First-principles data

Q: What does r2SCAN give for tetragonal intermetallic FeRh2Pt (I-4m2, #119)?
A: The net magnetic moment μ is 1.07 Bohr magnetons per atom.

Task: estimate the vdW-DF-C09 result for the (110) surface plane of tetragonal intermetallic Mg2TiAu3 (P4/mmm, #123) (8.9 Å thick).
Answer: net magnetic moment μ 0.17 Bohr magnetons per atom

Task: estimate the HSEsol result for the (010) surface plane of orthorhombic Ga2MnWO8 (gallium manganese tungsten oxide) (Cmmm, #65) (10.0 Å thick).
Answer: net magnetic moment μ 0.25 Bohr magnetons per atom

Q: What does HSE12 give for the (001) surface plane of monoclinic CoI2O6 (P2_1, #4) (9.3 Å thick)?
A: The net magnetic moment μ is 0.33 Bohr magnetons per atom.

Task: estimate the BEEF-vdW result for monoclinic FeBi2F8 (iron bismuth fluoride) (C2/m, #12).
Answer: net magnetic moment μ 0.36 Bohr magnetons per atom

Q: What does BLYP give for the (010) surface of Fe5PtPdNi3 (Amm2) (7.2 Å film)?
A: The net magnetic moment μ is 1.70 Bohr magnetons per atom.

Q: What does mBEEF give for monoclinic BaSrRu2Te2O12 (C2, #5)?
A: The net magnetic moment μ is 0.22 Bohr magnetons per atom.

Q: What does r2SCAN give for the (110) surface plane of cubic intermetallic Hf2MnRh (Fm-3m, #225) (6.7 Å thick)?
A: The net magnetic moment μ is 0.44 Bohr magnetons per atom.

Task: estimate the PBEsol result for a (001)-oriented film of intermetallic CrAl12 (thickness ~8 Å, Ga replacing the outermost Al atoms) (remark: doubtful).
Answer: net magnetic moment μ 0.07 Bohr magnetons per atom

Q: What does HSE06 give for the (100) surface of Ni5Sn (Cmmm) (3.7 Å film) (remark: doubtful)?
A: The net magnetic moment μ is 0.71 Bohr magnetons per atom.

Q: What does r2SCAN give for the (001) surface plane of orthorhombic intermetallic Ti2NbPt3 (Imma, #74) (11.8 Å thick)?
A: The net magnetic moment μ is 0.17 Bohr magnetons per atom.

Q: What does PBEsol+SOC give for trigonal MnNiSe2 (manganese nickel selenide) (P-3m1, #164) (remark: doubtful)?
A: The net magnetic moment μ is 0.76 Bohr magnetons per atom.

Task: estimate the r2SCAN result for the (11-20) surface plane of rhombohedral BaOsF6 (barium osmium fluoride) (R-3, #148) (11.2 Å thick).
Answer: net magnetic moment μ 0.25 Bohr magnetons per atom

Q: What does r2SCAN give for the (110) surface of Gd2AgZn (P4/mmm) (10.1 Å film)?
A: The net magnetic moment μ is 3.87 Bohr magnetons per atom.

Task: estimate the BEEF-vdW result for the (101) surface plane of tetragonal Mn2FeB2 (manganese iron boride) (P4/mbm, #127) (9.0 Å thick).
Answer: net magnetic moment μ 1.06 Bohr magnetons per atom

Q: What does PBEsol give for the (010) surface plane of orthorhombic intermetallic Rh2Ni (Pmmn, #59) (9.2 Å thick) (remark: doubtful)?
A: The net magnetic moment μ is 0.23 Bohr magnetons per atom.

Task: estimate the LDA result for the (110) surface plane of beta-RbCrCl3 (12.0 Å thick) (remark: not the ground state).
Answer: net magnetic moment μ 0.80 Bohr magnetons per atom

Task: estimate the r2SCAN result for the (11-20) surface plane of rhombohedral intermetallic Fe2Co3Ni2 (R3m, #160) (6.2 Å thick).
Answer: net magnetic moment μ 1.88 Bohr magnetons per atom

Q: What does PBEsol give for MnRu3Ga2 (P2/m)?
A: The net magnetic moment μ is 0.41 Bohr magnetons per atom.

Q: What does LDA give for double perovskite Ba2CoWO6?
A: The net magnetic moment μ is 0.30 Bohr magnetons per atom.
In experiments on Ba2CoWO6 (Fm-3m), the saturation moment per atom is 0.21 μB (in a saturating field, 1.6 K, pulsed-field magnetization).

Task: estimate the r2SCAN result for the (110) surface plane of orthorhombic V2Cr2GaSe8 (vanadium chromium gallium selenide) (Imm2, #44) (15.1 Å thick).
Answer: net magnetic moment μ 0.69 Bohr magnetons per atom

Q: What does HSE06 give for the (10-10) surface plane of hexagonal Sc3MnAl3Si2 (scandium manganese aluminum silicide) (P-62m, #189) (11.4 Å thick) (remark: not the ground state)?
A: The net magnetic moment μ is 0.34 Bohr magnetons per atom.

Task: estimate the PBEsol+U result for monoclinic Na3CrSiCO7 (P2_1/m, #11).
Answer: net magnetic moment μ 0.23 Bohr magnetons per atom

Task: estimate the r2SCAN result for the (100) surface plane of tetragonal Cs2IrClBr5 (I4mm, #107) (11.0 Å thick).
Answer: net magnetic moment μ 0.11 Bohr magnetons per atom

Task: estimate the MS1 result for a (001)-oriented film of MnAl2Ge (manganese aluminum germanide) (film thickness ~8 Å, plane indexed on the ordered lattice, Tl replacing the outermost Al atoms).
Answer: net magnetic moment μ 0.66 Bohr magnetons per atom

Q: What does PBEsol give for the (100) surface of SrRuFeGe2 (I-4m2) (6.1 Å film)?
A: The net magnetic moment μ is 0.46 Bohr magnetons per atom.

Task: estimate the PBEsol+SOC result for the (11-20) surface plane of hexagonal intermetallic Co4PdNi (P-6m2, #187) (3.8 Å thick).
Answer: net magnetic moment μ 1.42 Bohr magnetons per atom

Task: estimate the PBEsol result for orthorhombic intermetallic MnFe5PtCo (Amm2, #38).
Answer: net magnetic moment μ 2.24 Bohr magnetons per atom

Q: What does LDA give for a free-standing 2D crystal of monoclinic V2Sn2S3Se5 (Cm, #8) (2-layer stack)?
A: The net magnetic moment μ is 0.00 Bohr magnetons per atom.

Task: estimate the HSE12s result for the (110) surface plane of Heusler NbCo2Al (8.3 Å thick).
Answer: net magnetic moment μ 0.57 Bohr magnetons per atom

Q: What does r2SCAN give for a (10-10)-oriented film of Nb4V2C3 (niobium vanadium carbide) (approximately 9 Å in thickness, {11-20}-oriented in the parent hexagonal frame, tungsten in place of the outermost niobium)?
A: The net magnetic moment μ is 0.20 Bohr magnetons per atom.

Q: What does PBEsol give for tetragonal Mn2AlSi (manganese aluminum silicide) (P4/mmm, #123)?
A: The net magnetic moment μ is 0.63 Bohr magnetons per atom.